First-principles data

Crystal; Symmetry; System; Method; Remark; Result; expt.
cinnabar (mercuric sulfide); -; Na_Hg, 1 out of 12; HSE06; -; "calculated widest gap near the Fermi level 1.925 eV; calculated gap between filled and empty levels 0.000 eV"; undoped HgS (cinnabar (alpha), P3121): band gap = 2.1 eV (direct)
Al2Ga5InN8; P-4m2, #115; neutral v_N (next to 1 Al, 2 Ga and 1 In), 32 atoms/cell; optB88-vdW; -; "calculated widest gap near the Fermi level 2.365 eV; calculated gap between filled and empty levels 0.000 eV"; -
Mo3S2Se6W; Pmm2, #25; vanadium incorporated on the Mo sublattice (site 2 of 3), 1 out of 6; TASK; -; "calculated widest gap near the Fermi level 0.838 eV; calculated gap between filled and empty levels 0.000 eV"; -
S3Tl2Zr; P21/m, #11; -; PBEsol; -; "calculated widest gap near the Fermi level 0.700 eV; calculated gap between filled and empty levels 0.700 eV"; -
AlGa4InP6; C2, #5; Cd_In, 1 out of 4; HSE06; -; "calculated widest gap near the Fermi level 2.199 eV; calculated gap between filled and empty levels 0.000 eV"; -
FeO3Sr2; Immm, #71; neutral Kr_i, 30 atoms/cell; HSE06; doubtful: the cells may be in different spin or electronic states, so their differences needn't come from the stated change; "calculated widest gap near the Fermi level 1.290 eV; calculated gap between filled and empty levels 1.290 eV; net spin moment of the cell 18 μB"; -
Na2H4NiSe2O10; P-1; P substituting for O (site 4 of 5), 1 in 20; PBEsol; -; "calculated widest gap near the Fermi level 0.432 eV; calculated gap between filled and empty levels 0.432 eV"; -
Al3As5Ga5P3; P3m1, #156; -; r²SCAN+D4; -; "calculated widest gap near the Fermi level 1.328 eV; calculated gap between filled and empty levels 1.328 eV"; -
barium aluminum niobate; P4/mmm, #123; neutral v_O (next to 2 Al), 40 atoms/cell; r2SCAN; doubtful: the moment doesn't fit the electron count, so bands are partly filled on this k-mesh; "calculated widest gap near the Fermi level 1.646 eV; calculated gap between filled and empty levels 0.000 eV"; -
indium orthoniobate; P2/c, #13; Ag_In, Ag doping level: 25%; TASK; doubtful: the cells may differ in a second way, such as a distortion that only some of them made, so their differences needn't come from the stated change; "calculated widest gap near the Fermi level 2.787 eV; calculated gap between filled and empty levels 0.470 eV"; -
WMo3Se5Te3; Pm; neutral W-on-Te antisite (site 3 of 3), 24-atom cell; HSE03; doubtful: the moment doesn't fit the electron count, so bands are partly filled on this k-mesh; "calculated widest gap near the Fermi level 0.263 eV; calculated gap between filled and empty levels 0.000 eV; net spin moment of the cell 1.512 μB; largest spin moment on one atom 0.874 μB"; -
ScAgCr2O8; I-4m2; W substituting for Cr (site 2 of 2), 1 in 6; M06-2X; -; "calculated widest gap near the Fermi level 4.418 eV; calculated gap between filled and empty levels 4.418 eV"; -
YScInN3; C2; Pb substituting for In (site 1 of 2), 1 in 6; DD-r²SCANH; doubtful: a hybrid seldom loses a moment, so this one has probably kept a false state from its start; "calculated widest gap near the Fermi level 1.238 eV; calculated gap between filled and empty levels 0.000 eV; net spin moment of the cell 0.000 μB; largest spin moment on one atom 0.000 μB"; -
CuScSrTe3; P21/m, #11; neutral v_Sr, 24 atoms/cell; mTASK; -; "calculated widest gap near the Fermi level 1.076 eV; calculated gap between filled and empty levels 0.000 eV"; -
In3AlO6; R-3; Cd substituting for Al (site 1 of 2), 1 in 4; HSE06; doubtful: the cells may be in different spin or electronic states, so their differences needn't come from the stated change; "calculated widest gap near the Fermi level 2.368 eV; calculated gap between filled and empty levels 0.000 eV"; -
As4BGa7Sb4; Amm2, #38; -; HSE06; -; "calculated widest gap near the Fermi level 0.764 eV; calculated gap between filled and empty levels 0.764 eV"; -
PbRb2S4Th; P2/m, #10; neutral v_S (next to 2 Pb, 3 Rb and 1 Th), 32 atoms/cell; r²SCAN+rVV10; -; "calculated widest gap near the Fermi level 1.427 eV; calculated gap between filled and empty levels 0.728 eV"; -
digallium pentatelluride; I4/m, #87; -; sX-LDA; -; "calculated widest gap near the Fermi level 1.330 eV; calculated gap between filled and empty levels 1.330 eV"; Ga2Te5 (I4/m): smallest direct gap = 1.36 eV (film, optical absorption corrected for scattering)
Cl3GeNa; R3c, #161; -; HSE06; -; "calculated widest gap near the Fermi level 4.704 eV; calculated gap between filled and empty levels 4.704 eV"; -
Cd7Se8Zn; Cm, #8; -; SOGGA; -; "calculated widest gap near the Fermi level 0.529 eV; calculated gap between filled and empty levels 0.529 eV"; -
Hf2S3Se5Sn2; P3m1, #156; neutral Hf_i, 36 atoms/cell; rev-vdW-DF2; -; "calculated widest gap near the Fermi level 0.383 eV; calculated gap between filled and empty levels 0.000 eV"; -
Cd3Hg3S5Se; P1, #1; Al_Hg (site 1 of 3), 1 out of 9; r²SCAN-L; -; "calculated widest gap near the Fermi level 0.495 eV; calculated gap between filled and empty levels 0.000 eV"; -
GaIn3Sb4; P-4m2, #115; -; LAK; -; "calculated widest gap near the Fermi level 0.230 eV; calculated gap between filled and empty levels 0.230 eV"; -
Cd3PbSe3Te; Pmm2, #25; neutral Pb_Cd (next to 2 Se and 2 Te), 32 atoms/cell; DD-r²SCANH; -; "calculated widest gap near the Fermi level 2.073 eV; calculated gap between filled and empty levels 2.073 eV"; -